Calculations on Sb2O3F3 (R32) with r2SCAN+rVV10 yield a bulk modulus B0 of 38 GPa.

Calculations on MgAl2Se4 (I-4) with r2SCAN+rVV10 yield a bulk modulus B0 of 40 GPa.

Calculations on In2AlSb3 (I-4m2) with r2SCAN+rVV10 yield a bulk modulus B0 of 50 GPa.

With DFT (PBEsol), we obtain for Zr2CTe (R-3m) a bulk modulus B0 of 143 GPa.

Calculations on SrIrO3 (Cmcm) with r2SCAN meta-GGA yield a bulk modulus B0 of 173 GPa. Experimentally, SrIrO3 (Pnma) has a bulk modulus of 187.1 GPa.

Calculations on Sr3LaO4 (Pm-3m) with DFT (PBEsol) yield a bulk modulus B0 of 107 GPa.

Calculations on IrTe3 (Pnnm) with r2SCAN+rVV10 yield a bulk modulus B0 of 77 GPa.

Calculations on MgAs4 (P21/c) with r2SCAN meta-GGA yield a bulk modulus B0 of 50 GPa.

With r2SCAN meta-GGA, we obtain for Ag4ZnP12 (P2_1/c) a bulk modulus B0 of 67 GPa.

Calculations on beta-InSe (P6_3/mmc) with r2SCAN+rVV10 yield a bulk modulus B0 of 28 GPa. Experiment gives InSe (γ, R3m) a bulk modulus of 24 GPa (single crystal, single-crystal XRD).

With r2SCAN meta-GGA, we obtain for K7WMo7O24 (R3m) a bulk modulus B0 of 209 GPa.

Calculations on CrHfSbO6 (P-31c) with r2SCAN+U yield a bulk modulus B0 of 219 GPa.